Calculated properties

| Compound | Symmetry | System | experiment | Method | Remark | Result |
|---|---|---|---|---|---|---|
| CoNiSi$_2$ | Pmn2$_1$, #31 | -1.5% biaxial (100) strain at constant perpendicular cell length | - | PBEsol | - | density of states within about 0.2 eV of the Fermi level 0.337 states/eV per atom |
| Sn4Ge2Se3Te3 | P3m1 | +6.75% shear strain between [0001] and [11-20] | - | PBE | doubtful: the gap is so narrow that the bands may be crossed or inverted | calculated smallest direct gap 0.423 eV |
| Hf$_3$TiN$_4$ | R-3m, #166 | - | - | PBE | - | volume 11.2 Å³ per atom |
| divanadium pentoxide | I4/mmm, #139 | at the lattice parameters of Ta$_2$O$_5$ | unstrained V2O5 (orthorhombic alpha-V2O5, Pmmn): optical gap 2.47 eV (powder, UV-Vis absorption) | rev-vdW-DF2 | - | calculated band gap 0.00 eV |
| Mg$_2$Sn$_2$STe$_3$ | Pmmm, #47 | +1.5% isotropic strain within the (001) plane | - | SevenNet-l3i5 (machine-learned potential) | - | volume 28.0 Å³ per atom |
| CuAgB$_2$C$_2$ | P-3m1, #164 | - | - | PET-OMat-S (machine-learned potential) | doubtful: it relaxed to a cell whose proportions differ from the given one's by over 8%; without LO-TO splitting | highest zone-center phonon 1020 cm⁻¹ |
| TiWO5 | Amm2 | +2.4% biaxial strain in the (001) plane | - | PET-OMat-S (machine-learned potential) | - | energy relative to the unstrained cell 22.49 meV/atom; mean in-plane stress, positive in tension 10.63 GPa |
| HfWC | P3m1, #156 | - | - | vdW-DF2 | - | density of states within about 0.2 eV of the Fermi level 0.342 states/eV per atom; mean Fermi velocity 2.156 10⁵ m/s; shear modulus (Hill average) 108.0 GPa; Young's modulus (Hill average) 277.7 GPa; elastic constant C11 374.2 GPa; elastic constant C12 137.9 GPa |
| Hf$_2$Se$_3$S | - | nanosheet, uniaxially strained by -0.8% along a shortest lattice vector | - | PBE | - | hole mass (harmonic mean over directions) 0.187 m_e; energy relative to the unstrained cell 0.623 meV/atom; uniaxial stress, positive in tension -0.580 N/m |
| AlIn$_2$GaO$_6$ | R3, #146 | - | - | vdW-DF-cx | doubtful: it includes the strain energy of another functional's geometry | formation energy -2.21 eV per atom |
| Sb$_2$Te | P4/nmm, #129 | - | - | LDA | - | density of states within about 0.2 eV of the Fermi level 0.508 states/eV per atom |
| orthorhombic perovskite yttrium orthocobaltite | - | - | - | PBE+U | - | magnetic moment 0.00 μB per atom |
| potassium metaplumbate | Cmcm, #63 | - | - | AM05 | - | calculated band gap 1.18 eV |
| GeSiO$_4$ | Cmmm, #65 | +1% isotropic strain within the (001) plane | - | PBEsol | without LO-TO splitting | highest zone-center phonon 853 cm⁻¹ |
| Ti2Sn2S5Te3 | Pm | - | - | PBE+D3(BJ) | - | volume 23.7 Å³ per atom |
| wurtzite cadmium monosulfide | P6$_3$mc, #186 | shear strain of +6.75% between the [0001] and [1-100] directions | unstrained CdS (P63mc): electron mass 0.21 m_e (average weighted mass) | PBE+D3 | - | electron effective mass 0.12 electron masses |
| cobalt monogermanide | Pm-3m, #221 | at the lattice parameters of RuGe | - | PBEsol | doubtful | density of states within about 0.2 eV of the Fermi level 0.524 states/eV per atom; spin polarisation near the Fermi level -1.74 % |
| zinc tin trioxide | C2/m, #12 | uniaxial strain ∥ [010]: +1% | - | rigid-ion Morse (force field) | - | energy relative to the unstrained cell 0.882 meV/atom; uniaxial stress, positive in tension 2.320 GPa |
| Hf$_2$PbSiO$_8$ | I-4m2, #119 | - | - | PBEsol | - | lowest optical phonon at the zone centre (negative if imaginary) -80.99 cm⁻¹; mean electronic relative permittivity 4.899; long-wavelength refractive index (mean over directions) 2.213; birefringence (extraordinary less ordinary index) 0.238 |
| BiTeF | P6$_3$mc, #186 | - | - | PBEsol | - | hole mass (harmonic mean over directions) 0.404 m_e |
| LaAlSe3 | I-4m2 | - | - | PBEsol | - | lattice constant a 4.121 Å; lattice constant c 17.11 Å; density 4.603 g/cm³; mean distance to the nearest neighbour 2.632 Å |
| Co5Ge2Si3 | P4/mmm | at 8 GPa | - | r2SCAN | - | magnetic moment 0.38 μB per atom |
| LaPd$_5$ | P6/mmm, #191 | +1.5% isotropic strain within the (0001) plane | - | r2SCAN | - | density of states within about 0.2 eV of the Fermi level 0.814 states/eV per atom; mean in-plane stress, positive in tension 2.926 GPa |
| IrAgCu | P3m1, #156 | - | - | PET-OMat-S (machine-learned potential) | - | formation energy 0.17 eV per atom |